DFT results

Eu2O2S [P-3m1] / DFT-PBEsol / a 3.840 Å / lattice constant c 6.638 Å / density 7.210 g/cm^3 / avg. NN distance r_NN 2.413 Å / minimum interatomic distance 2.293 Å; vs experiment: a = 3.872 Å (powder XRD), density = 7.04 g/cm³ (hexagonal)
Ru5Pt7 [No. 8] / DFT (r2SCAN) / a 11.67 Å / lattice constant b 3.846 Å / lattice constant c 8.687 Å
gallium(III) nitride, Co_Ga center, 1 of 18 replaced / DFT (r2SCAN) / a 3.183 Å / lattice constant c 5.182 Å / mean dopant-site bond length (CN = 4) 1.948 Å / relative change in volume per atom -0.042 %
CaRu2BSi2 [No. 123] / DFT (r2SCAN) / a 4.112 Å / lattice constant c 5.301 Å / density 5.728 g/cm^3 / avg. NN distance r_NN 2.272 Å / average distance from Si to its 5 nearest neighbors 2.493 Å
Ta4NbW [No. 123] / DFT (r2SCAN) / a 3.270 Å / lattice constant c 9.884 Å / density 15.72 g/cm^3 / avg. NN distance r_NN 2.815 Å / minimum interatomic distance 2.795 Å
BaTaRuAs2 [No. 119], Si_As center, 1 of 10 replaced / DFT (r2SCAN) / a 3.979 Å / lattice constant c 14.13 Å / mean dopant-site bond length (CN = 4) 2.497 Å / relative change in volume per atom -0.067 %
Hf3Ni2Ge3 [No. 63] / DFT (r2SCAN) / a 3.896 Å / lattice constant b 9.902 Å / lattice constant c 13.17 Å
aluminium, Ta_Al center, x_Ta = 3.7% / DFT (r2SCAN) / a 4.000 Å / mean dopant-site bond length (CN = 12) 2.800 Å / relative change in volume per atom 0.452 %